| formula | space group | case | expt. | functional | remark | result |
|---|---|---|---|---|---|---|
| 2H-silver | - | hexagonal close-packed starting structure | volume 17.81 Å³/atom (diffraction) | DFT-PBE | - | volume 18 Å³/atom |
| HgCuSTe | P3m1 | - | - | DFT (LDA) | without LO-TO splitting | highest zone-center phonon 324 cm-1 |
| SnSbF | P-6m2 | under 2 GPa | - | DFT (LDA) | - | volume 19 Å³/atom |
| GeBiSbTe4 | - | 2D slab | - | DFT-PBE | - | theoretical band gap 0.9 eV |
| MnCoPd | P3m1 | - | - | SevenNet-0 (machine-learned potential) | - | lowest optical phonon at the zone centre (negative if imaginary) 105.7 cm⁻¹ |
| PtCo5Pd2 | P3m1 | - | - | DFT (LDA) | - | magnetic moment 1.1 μB/atom |
| CoFe3 | P4/mmm | - | CoFe3 (phase not stated): saturation moment per atom 2.5 μB (approximate peak value of Fe-Co alloys near this composition) | DFT-r2SCAN | - | magnetic moment 2.4 μB/atom |
| Ga5As3Sb2 | R3m | - | - | DFT-PBEsol | - | lattice constant a 4.141 Å; lattice constant c 50.55 Å; density 5.421 g/cm³; mean distance to the nearest neighbour 2.498 Å; shortest distance from As to its first shell of neighbours 2.442 Å; longest distance from As to its first shell of neighbours 2.507 Å |